DFT results

Compound	Symmetry	Functional	Mean atomic volume [Å³ per atom]	measured
PtRhSi	P4/nmm, #129	r²SCAN	15	-
ytterbium telluride	P6$_{3}$/mmc, #194	r²SCAN	32	YbTe (Fm-3m): volume = 32.25 Å³/atom (diffraction)
Li$_{2}$H	R$\bar{3}$m, #166	r²SCAN+D3	11	-
Ge7Si	Pm	r²SCAN	23	-
ZrYB$_{4}$	P6/mmm, #191	r²SCAN	11	-
Hg$_{2}$KF$_{6}$	R32, #155	r²SCAN	18	-
NbHgHSe$_{2}$	P$\bar{6}$m2, #187	r²SCAN+rVV10	19	-
cubic spinel zinc indium sulfide	-	r²SCAN+rVV10	21	volume = 21.21 Å³/atom (diffraction)
Ca$_{2}$InO$_{4}$H$_{3}$	P2$_{1}$/m, #11	r²SCAN	13	-
rhombohedral barium titanate	-	r²SCANh	13	volume = 12.85 Å³/atom (diffraction)
Re$_{3}$Mo$_{3}$NaTe$_{6}$Se$_{2}$	R3, #146	r²SCAN+rVV10	24	-
Mg3B5C	P-62m	r²SCAN	9	-
MoZn$_{3}$O$_{4}$	P$\bar{4}$m2, #115	r²SCAN+U	12	-
Zr$_{8}$S$_{13}$Cl	R3, #146	r²SCAN	22	-
AlFe$_{8}$TaTi$_{3}$Si$_{3}$	Pm$\bar{3}$m, #221	r²SCAN	12	-
LiPd2Be15	R-3m	r²SCAN	9	-
BaS$_{7}$	C2, #5	r²SCAN	29	-
PtCoNaO$_{4}$	Pnma, #62	r²SCAN	10	-
Bi$_{5}$Hf$_{3}$Cs	P6/mmm, #191	r²SCAN	34	-
Ag3Sn2Si3P6	I-43m	r²SCANh	20	volume = 19.60 Å³/atom (diffraction)
CuAsSe	Pnma, #62	HSE	22	CuAsSe (Pbcn): volume = 21.29 Å³/atom (diffraction)
tetragonal Au6 Lu1 Sb8 Sc5	I-4, #82	r²SCAN	23	-
Ni$_{2}$CoSi$_{6}$	Cmcm, #63	GGA-PBEsol	13	-
Fe$_{2}$NaAs$_{2}$	I4/mmm, #139	r²SCAN	19	-
Al$_{2}$Ni$_{2}$GeSi	Pnma, #62	r²SCAN	14	-
YScH2O2	I-42d	r²SCAN	11	-
Nb3Bi	Pm-3n	r²SCAN+rVV10	19	-
TiScSbO$_{6}$	P4$_{2}$nm, #102	HSE	11	-
chalcopyrite CdSiSb$_{2}$	-	HSE	30	-
SrMg2Si2	I4/mmm	r²SCANh	22	-
LaCd2ZnP3	Cmcm	GGA-PBEsol	22	-
InY$_{3}$N$_{2}$	P6$_{3}$/mmc, #194	r²SCAN	19	-